According to DFT (PBE), SrCdGeTe4 (P-42m) has a V/N of 35.2 Å3/atom.
When Fe2TiO5 (Cmcm) is measured, the volume is 11.32 Å³/atom (diffraction). At the MACE-MPA-0 (machine-learned potential) level, pseudobrookite iron(III) titanate (remark: not the ground state) shows a V/N of 11.9 Å3/atom.
At the optB88-vdW level, monoclinic Sn2Si3CGe4 (Cm, No. 8) shows a V/N of 22.3 Å3/atom.
According to r2SCAN meta-GGA, hexagonal Pt6GeSi2 (P-6, No. 174) has a V/N of 14.9 Å3/atom.
According to PET-OMAD-S+D3(BJ) (machine-learned potential), orthorhombic K2AuAs (Cmcm, No. 63) has a V/N of 26.2 Å3/atom.
Measurements on LaCu2 (P6/mmm) find a volume of 20.76 Å³/atom (diffraction). At the DFT (PBEsol) level, LaCu2 (P6/mmm) shows a V/N of 19.8 Å3/atom.
At the DFT (PBE) level, trigonal Ba3Ti2NbO9 (P-3m1, No. 164) shows a V/N of 13.5 Å3/atom.
According to DFT (PBEsol), orthorhombic ordered Ta0.5Nb0.5O2 (Pmmm, No. 47) has a V/N of 11.7 Å3/atom.
According to DFT-LDA, L12 Pd3Pt (Pm-3m, No. 221) has a V/N of 14.3 Å3/atom.
At the r2SCAN+D3(BJ) level, monoclinic Sn3SSe5 (Cm, No. 8) shows a V/N of 25.8 Å3/atom.
According to DFT (PBEsol), monoclinic ordered Hf0.5Zr0.5O2 (Pc, No. 7) has a V/N of 11.1 Å3/atom.
In the lab, Ta (Im-3m) shows a volume of 18.01 Å³/atom (diffraction). According to DFT (PBEsol), Ta (Im-3m) has a V/N of 17.6 Å3/atom.
According to DFT (PBEsol), tetragonal Fe2ZrSi2 (I4/mmm, No. 139) has a V/N of 13.5 Å3/atom.
At the MACE-MPA-0 (machine-learned potential) level, InBP2 (R3m) shows a V/N of 18.3 Å3/atom.
In experiments on MoS2 (R3m), the volume is 17.68 Å³/atom (diffraction). At the PBE+D3(BJ) level, 3R-moly disulfide (R3m, No. 160) shows a V/N of 17.2 Å3/atom.
According to DFT (PBEsol), tetragonal Ta8BC3 (P422, No. 89) has a V/N of 12.9 Å3/atom.
Experiment gives CsPbBr3 (Pnma) a volume of 39.83 Å³/atom (diffraction). At the AM05 level, orthorhombic caesium lead bromide (Pnma, No. 62) shows a V/N of 39.2 Å3/atom.
At the PET-OMat-S+D3(BJ) (machine-learned potential) level, BiSbTe3 (C2/m) shows a V/N of 33.0 Å3/atom.
At the SevenNet-l3i5 (machine-learned potential) level, orthorhombic HfZr2N3 (Immm, No. 71) shows a V/N of 12.1 Å3/atom.
At the DFT (PBEsol) level, tetragonal BaCaTi2O6 (P4/mmm, No. 123) shows a V/N of 12.0 Å3/atom.
At the DFT (PBE) level, cubic Si4GeC3 (P-43m, No. 215) shows a V/N of 13.0 Å3/atom.
At the PBE+D3(BJ) level, monoclinic WSTe (Pm, No. 6) shows a V/N of 21.3 Å3/atom.
Measurements on GaAs (F-43m) find a volume of 22.59 Å³/atom (diffraction). At the DFT (PBE) level, gallium monoarsenide (GaAs) shows a V/N of 23.7 Å3/atom.
According to DFT (PBEsol), tetragonal TaNb2C3 (I4/mmm, No. 139) has a V/N of 11.0 Å3/atom.